1. dolomite-type barium titanium borate (R$\bar{3}$): DFT (r2SCAN) volume per atom 12.0 Å³ per atom; vs measured: volume 11.92 Å³/atom (diffraction)